DFT results

We ran HSE06 hybrid DFT on Ba2GaAgO4 (P4/mmm) (on the lattice of Ba2ScAgO4) and found that its computed smallest valence-to-conduction band gap at the same k-point is 2.533 eV, its Hill shear modulus is 31.51 GPa, its Young's modulus (Voigt–Reuss–Hill average) is 80.75 GPa, its C11 is 94.82 GPa, its C12 is 35.32 GPa and its C13 is 44.30 GPa. Experimentally, C10H8 (P21/c) at ambient pressure has a band gap of 5.0 eV (lower end of the quoted range of measured gaps). We ran DD-RSH-CAM on naphthalene (C10H8) (under 0.5 GPa) and found that its computed smallest valence-to-conduction band gap at the same k-point is 5.406 eV. When PbTi3O7 (P21/m) (uniaxial strain ε = -3% along [100]) is calculated with HSE06 hybrid DFT, the computed smallest valence-to-conduction band gap at the same k-point is 3.629 eV. As measured, ZnCu2GeSe4 (I-4) has a band gap of 1.38 eV (powder, diffuse reflectance). When kesterite ZnCu2GeSe4 is calculated with N12-SX, the computed smallest valence-to-conduction band gap at the same k-point is 1.154 eV and the median energy of optical excitations is 4.768 eV. When ordered Na0.5Li0.5VSe1.5S0.5 (C2/m) is calculated with HSE06 hybrid DFT, the computed smallest valence-to-conduction band gap at the same k-point is 0.771 eV and the direction-averaged hole mass m_h (harmonic mean) is 1.157 mₑ. We ran HSE06+D3 on ordered HfSnS3.5Se0.5 (P3m1) and found that its computed smallest valence-to-conduction band gap at the same k-point is 2.115 eV. When CClN (Pmmn) (lattice parameters set to CBrN values) is calculated with HSE06+D3, the computed smallest valence-to-conduction band gap at the same k-point is 7.397 eV. We ran DD-RSH-CAM on C6H11Cl3O2 (P21/c) (at 2 GPa) and found that its computed smallest valence-to-conduction band gap at the same k-point is 9.790 eV.